{"formula": "Ag3TaSSe3", "sg": "R3m", "xc": "PET-OMat-S (machine-learned potential)", "remark": "without LO-TO splitting", "highest optical phonon frequency at Γ [cm-1]": 371}
{"formula": "AgMnSe2", "sg": "R3m", "xc": "PBEsol", "net magnetic moment μ [μ_B/atom]": 0.95}
{"formula": "VMo3", "sg": "Fm-3m", "case": "pressure: 5 GPa", "xc": "PBEsol", "bulk elastic modulus [GPa]": 283}
{"formula": "double perovskite La2FeCoO6", "sg": "R-3", "case": "-2.25% axial strain in the [0001] direction", "xc": "r²SCAN", "mean atomic volume [Å³/atom]": 11.4}
{"formula": "TiCo8", "sg": "I4/mmm", "case": "-1.6% axial strain in the [001] direction", "xc": "PBEsol", "mean density of states in a window of roughly ±0.2 eV centred on EF [states/eV per atom]": 1.137, "spin polarization near the Fermi level [%]": -60.55, "maximum local spin moment [Bohr magnetons]": 1.378, "E(ε) − E(0) [meV/atom]": 1.539, "uniaxial tensile stress (negative in compression) [GPa]": -2.645}
{"formula": "La3TiSb5", "sg": "P63/mcm", "xc": "r²SCAN", "remark": "doubtful", "mean density of states in a window of roughly ±0.4 eV centred on EF [states/eV per atom]": 0.379}
{"formula": "6H-carborundum", "xc": "SCAN", "directionally averaged hole effective mass (harmonic mean) [m₀]": 0.598, "median optical transition energy [eV]": 8.026, "observed": "hole mass 1 m_e (6H, p-type, Hall measurements)"}
{"formula": "Ga5N2P2As", "sg": "Imm2", "xc": "rSCAN", "remark": "doubtful: it includes the strain energy of another functional's geometry", "formation enthalpy [eV per atom]": -0.36}
{"formula": "AlB2N2P", "sg": "Imm2", "xc": "PBEsol", "formation enthalpy [eV per atom]": -0.67}
{"formula": "TiNb2MoS8", "sg": "Imm2", "xc": "TM", "mean density of states in a window of roughly ±0.4 eV centred on EF [states/eV per atom]": 0.642}
{"formula": "Ca3Fe2O5Br2", "sg": "I4/mmm", "case": "under biaxial strain of -4.5% in the (001) plane, other dimensions fixed", "xc": "HSE06+D3(BJ)", "remark": "doubtful: the k-mesh, or the interpolation on it, may be too coarse", "theoretical band-gap energy [eV]": 0.00}
{"formula": "PtNi3S6", "sg": "R-3", "case": "R-3-ordered, unlike-pair fraction 50%", "xc": "HSE06", "mean density of states in a window of roughly ±0.4 eV centred on EF [states/eV per atom]": 0.415}
{"formula": "M'-yttrium orthotantalate", "sg": "P2/c", "xc": "r²SCAN", "mean atomic volume [Å³/atom]": 12.3, "observed": "volume 12.21 Å³/atom (diffraction)"}
{"formula": "Fe5CoNi", "sg": "Cm", "xc": "MEAM (force field)", "G_Hill [GPa]": 69.47, "Hill-averaged Young's modulus [GPa]": 185.3, "Poisson's ratio (Voigt–Reuss–Hill average)": 0.334, "longitudinal sound velocity vl (polycrystalline) [km/s]": 5.866, "transverse acoustic velocity vT in polycrystalline form [km/s]": 2.930, "θD from elastic constants [K]": 431.9}
{"formula": "CaYLi2Sn2", "sg": "P-3m1", "xc": "SOGGA", "mean density of states in a window of roughly ±0.2 eV centred on EF [states/eV per atom]": 0.444}
{"formula": "BaCu2S2", "sg": "I4/mmm", "case": "-0.75% uniaxial strain along [110]", "xc": "PBEsol", "E(ε) − E(0) [meV/atom]": 0.261, "uniaxial tensile stress (negative in compression) [GPa]": -0.568}
{"formula": "Ta2AlC MAX phase", "xc": "optB86b-vdW", "formation enthalpy [eV per atom]": -0.57}
{"formula": "AlAgF6", "sg": "R-3", "xc": "r²SCAN", "mean atomic volume [Å³/atom]": 11.7}
{"formula": "AgAlPbSe4", "sg": "I-4", "xc": "PBEsol", "remark": "doubtful: the gap is so narrow that the bands may be inverted", "directionally averaged hole effective mass (harmonic mean) [m₀]": 0.125}
{"formula": "Cu2ZnSiSSe3", "sg": "Cc", "xc": "AM05", "remark": "doubtful: it includes the strain energy of another functional's geometry", "energy relative to the Cm ordering with 67% unlike pairs [meV/atom]": 3.427}
{"formula": "K3AuSn4", "sg": "Pmmn", "case": "at 2 GPa", "xc": "M06-SX", "theoretical band-gap energy [eV]": 0.87}
{"formula": "La3Ru2Pb3", "sg": "C2/m", "xc": "HSE06", "bulk elastic modulus [GPa]": 67}
{"formula": "Ta5Cr4", "sg": "I4/mmm", "case": "(110) biaxial strain, ε = -2%", "xc": "PBEsol", "mean atomic volume [Å³/atom]": 14.6}
{"formula": "AlB2-type plutonium diboride", "case": "+1% axial strain in the [0001] direction", "xc": "PBEsol", "remark": "not the ground state", "mean atomic volume [Å³/atom]": 11.1, "observed": "unstrained PuB2 (P6/mmm): volume 11.38 Å³/atom (diffraction)"}